Calculated properties

At the optB86b-vdW level, VMo₃ (space group Fm3̄m) (remark: without LO-TO splitting) shows a highest-frequency Γ mode without LO–TO splitting of 274 1/cm.

At the HSEsol level, hexagonal tungsten carbide (space group P6̄m2) ([11̄00] axis strained uniaxially by -2.4%) shows a V/N of 10.0 Å³ per atom. Measurements on unstrained WC (P-6m2) find a volume of 10.32 Å³/atom (diffraction).

At the PBEsol level, YMnOTe₂ (space group C2/m) shows a DOS near EF (about ±0.2 eV) of 0.366 states/eV per atom, a spin polarisation in the vicinity of the Fermi level of 5.15 % and a maximum spin magnetic moment on a single atom of 3.964 Bohr magnetons.

At the SevenNet-0 (machine-learned potential) level, Mn₂CoPd₉ (space group I4/mmm) (I4/mmm chemical order, 56% hetero-pairs) shows a V/N of 15.0 Å³ per atom.

At the HSE06 level, NbSbTe (space group P4/nmm) shows a DOS near EF (about ±0.2 eV) of 0.764 states/eV per atom.

At the PBEsol+DMFT level, TiPt₂Al₄ (space group R3̄m) (ε_biax = +0.75% in the (112̄0) plane) shows a calculated band gap of 0.00 eV.

According to EAM (force field), Fe₄Pt₃Ag₂ (space group C2/m) (remark: without LO-TO splitting) has a highest-frequency Γ mode without LO–TO splitting of 239 1/cm.

At the BEEF-vdW level, SnGeSi₄N₈ (space group I4̄) shows a bulk modulus of 213 GPa.

At the HSE06+D3 level, CI2Se4 (space group Pna21) (at 2 GPa) shows a length of lattice vector a of 21.60 Å, a unit-cell parameter b of 4.132 Å, a c of 8.535 Å, a crystallographic density Dx of 5.072 g cm⁻³, an average nearest-neighbor distance of 2.169 Å and a d_min(I–first shell) of 2.649 Å.

According to HISS, Ba₄Pt (space group Pm3̄m) (ε_biax = -0.75% in the (001) plane) has a V/N of 52.7 Å³ per atom.

At the r²SCAN level, In₄GaScN₆ (space group P3) shows an electron effective mass m* of 0.17 m0.

According to WC, Na₂LiPSe₄ (space group I4̄) has a direction-averaged hole mass mh (harmonic mean) of 0.870 m0.